First-principles data

Within HSE, Lu4Se5S (P-1, triclinic) (in the unit cell of Y4Se5S) is found to have a calculated smallest direct gap of 2.479 eV.
Within evGW0@PBEsol, HfSnS4 (I-4) is found to have a calculated smallest direct gap of 3.271 eV.
the copper aluminum tin selenide CuAlSnSe4 (I-4, tetragonal) was studied in DD-RSH-CAM, where its calculated smallest direct gap equals 2.143 eV.
ScSbO4 (Cmmm) (-0.8% uniaxial strain along [010]) was studied in DFT-LDA, where its calculated smallest direct gap equals 1.553 eV.
Within HSE, the rubidium silver thorium oxide Rb2Ag2ThO4 (C2/m, monoclinic) is found to have a calculated smallest direct gap of 3.668 eV.
Ga2AlBN4 (P-42m, tetragonal) (+1.5% shear deformation between [100] and [001]) was studied in DSH, where its calculated smallest direct gap equals 4.693 eV.
Within HSE, KRb2InF4 (Pm) is found to have a calculated smallest direct gap of 4.565 eV.
Within HSE03, the potassium copper sulfide KCuS (Cmcm, orthorhombic) is found to have a calculated smallest direct gap of 2.882 eV, a hole mass (harmonic mean over directions) of 1.545 m_e, a shear modulus (Hill average) of 3.98 GPa, a Young's modulus (Hill average) of 10.96 GPa, a Poisson's ratio (Hill average) of 0.378 and a longitudinal speed of sound in a polycrystal of 2.966 km/s.
CdSbO2Cl (P21/m, monoclinic) was studied in PBE0, where its calculated smallest direct gap equals 4.307 eV.
Within HSE, YBiO2S (P3m1, trigonal) is found to have a calculated smallest direct gap of 3.698 eV.
Within SG4, the scandium indium gallium oxide Sc2InGaO6 (P-3m1, trigonal) (-1% [0001] uniaxial strain) is found to have a calculated smallest direct gap of 2.120 eV.
AlBP2 (Pmn21, orthorhombic) (+2.4% uniaxial deformation along [001], cell otherwise fixed) was studied in HSE, where its calculated smallest direct gap equals 1.478 eV.
Cs5AuO2S (P4/mmm, tetragonal) was studied in evGW0@PBEsol, where its calculated smallest direct gap equals 2.580 eV.
Within GW (G0W0@PBE), the strontium tin telluride Sr4SnTe5 (I4/mmm, tetragonal) is found to have a calculated smallest direct gap of 1.224 eV.
Within TPSSh, KNaCa2Cl2Br4 (Amm2, orthorhombic) is found to have a calculated smallest direct gap of 5.537 eV.
the lanthanum iridium hydride LaIrH6 (R-3m, rhombohedral) (+1.2% (11-20) biaxial strain) was studied in GGA-PBEsol, where its calculated smallest direct gap equals 2.717 eV.
Experimentally, BeSe (F-43m) has a smallest direct gap of 5.5 eV (zincblende, direct gap at zone centre). zinc-blende BeSe was studied in DD-r2SCANH, where its calculated smallest direct gap equals 6.087 eV.
Within DD-r2SCANH, the potassium scandium selenide KScSe2 (P-3m1, trigonal) is found to have a calculated smallest direct gap of 3.318 eV.
the magnesium mercury sulfide MgHgS2 (R3m, rhombohedral) (pressurized to 3 GPa) was studied in GLLB-SC, where its calculated smallest direct gap equals 1.951 eV.
Within HSE, BeCd2Zn2Se5 (Imm2) is found to have a calculated smallest direct gap of 2.122 eV.
Experimentally, LaOBr (P4/nmm) at ambient pressure has a band gap of 5.35 eV (powder, diffuse reflectance). LaOBr (P4/nmm, tetragonal) (pressurized to 1 GPa) was studied in WC, where its calculated smallest direct gap equals 3.606 eV.
Fr2AgGaF6 (Fm-3m) (+1.5% biaxial strain in the (111) plane) was studied in HSE, where its calculated smallest direct gap equals 4.853 eV, its energy relative to the unstrained cell equals 1.668 meV/atom and its mean in-plane stress, positive in tension equals 0.960 GPa.
ScAlO3 (Pmn21) (on the lattice of GaAlO3) was studied in HSE, where its calculated smallest direct gap equals 5.069 eV.
K2HfCl4Br2 (I4/m, tetragonal) was studied in evGW0@r2SCAN, where its calculated smallest direct gap equals 7.029 eV.